DFT results

Y3ZnN in Pm-3m / PBEsol / formation energy: -0.87 eV per atom
Zr5Pb3Si in P63/mcm / r2SCAN / formation energy: -0.57 eV per atom
SrPbTi2O6 in Amm2 / r2SCAN / formation energy: -2.99 eV per atom
YZn3Ga in I4mm / r2SCAN / formation energy: -0.46 eV per atom
kesterite AgCuZnSnSe4 / r2SCAN+rVV10 / formation energy: -0.43 eV per atom
Co16Ru47Hg in Cm / r2SCAN / formation energy: 0.16 eV per atom
SrZrN2 in R-3m / r2SCANh / formation energy: -1.57 eV per atom
RhPd5 in P4/mmm / r2SCAN+rVV10 / formation energy: 0.03 eV per atom
BaAl4Se7 in Pc / PBEsol / formation energy: -1.07 eV per atom
ScV3O9 in P21/m, spin-paired calculation / HSE06 / formation energy: -2.50 eV per atom
CsCl-type ScAu / r2SCAN / formation energy: -0.86 eV per atom; vs experimental value: formation enthalpy -152 kJ/mol
Au2GeSe2S in Cmc21 / HSE06+D3 / formation energy: -0.03 eV per atom
V2SiO5 in P-1 / r2SCANh / formation energy: -2.92 eV per atom
TaHSe in P-3m1 / rev-vdW-DF2 / formation energy: -0.53 eV per atom
ThHf5N6 in C2/m / r2SCAN / formation energy: -1.78 eV per atom
GeSb4Se7 in P-3m1 / r2SCAN+D4 / formation energy: -0.25 eV per atom
kesterite Cu2ZnGeS4 in I-4 / r2SCAN / formation energy: -0.57 eV per atom
anduoite (ruthenium diarsenide) / r2SCAN+rVV10 / formation energy: -0.47 eV per atom
Pr24Mg7Nb in P4/mmm / r2SCAN / formation energy: 0.02 eV per atom
wurtzite indium(III) nitride in P63mc / r2SCAN / formation energy: -0.10 eV per atom; vs experimental value: formation enthalpy -4.8 kcal/mol (298 K)
Ag4Cu8AuP3S16 in P1 / r2SCAN / formation energy: -0.25 eV per atom
Fe7Si4O16 in P21/c / r2SCAN / formation energy: -2.10 eV per atom
YGeTe3 in P21/m / r2SCAN / formation energy: -0.76 eV per atom
LuBi2O4Cl in P4/mmm / r2SCAN+D4 / formation energy: -2.27 eV per atom
Y5Pt3 in C2/c / r2SCAN / formation energy: -1.05 eV per atom
TiTe (titanium monotelluride) in P63/mmc / r2SCAN+rVV10 / formation energy: -0.78 eV per atom
LuGa(BO3)2 in R-3 / HSE06 / formation energy: -2.72 eV per atom
Nb2WSe2S4 in Cm / r2SCAN+D4 / formation energy: -1.02 eV per atom
BiCuS in P1 / r2SCAN / formation energy: -0.17 eV per atom
CoNi3Si8 in Pm-3m / r2SCAN / formation energy: -0.41 eV per atom
ScHf2N3 in P63/mmc / r2SCAN / formation energy: -1.95 eV per atom
Cs2ZnSnTe4 in I-42m / r2SCAN / formation energy: -0.80 eV per atom